Computed values

DFT (r2SCAN) predicts that Ag2SiS3 (Cmc21) has a shear modulus of 15 GPa and a Young's modulus of 41 GPa.
r2SCAN+rVV10 predicts that the rhombohedral Mg<sub>2</sub>P<sub>2</sub>Se<sub>6</sub> (0001) surface (#148) has an ionization potential of 6.27 eV.
r2SCAN+rVV10 predicts that cubic CaSn<sub>3</sub> (#221) has a formation energy of -0.41 eV/atom. Experiment gives it a formation enthalpy of -179.9 kJ/mol, or -0.4662 eV/atom (powder, 298 K, experimental value quoted from Kubaschewski and Villa).
r2SCAN+rVV10 predicts that Sc5SiTe4 (I4/m) (remark: the magnetic order is undecided) has a largest atomic moment of 0.10 μB, a magnetisation of 0.03 T, a size of the spin polarisation at Fermi level of 6 % and a lead of parallel spins over the best other order of 3 meV per magnetic atom.
RPBE gives the (100) surface of Y3Al (Pm-3m) an adsorption energy of H by RPBE of -1.03 eV, an adsorption energy of N by RPBE of -2.93 eV and an adsorption energy of H less that of N by RPBE of 1.898 eV.
DFT (r2SCAN) predicts that the tetragonal Bi<sub>2</sub>MgO<sub>6</sub> (110) surface (#136) (remark: may be polar) has a surface energy of 1.10 J/m2.
r2SCAN+rVV10 gives tausonite (SrTiO<sub>3</sub>) a density of 5.15 g/cm³, an energy above competing phases of -53 meV/atom and a cohesive energy of 6.61 eV/atom. When it is measured, the density is 5.122 g/cm³ (293 K).
DFT (r2SCAN) predicts that TcCo5Al4 (P4/mmm) has a bulk modulus of 180 GPa.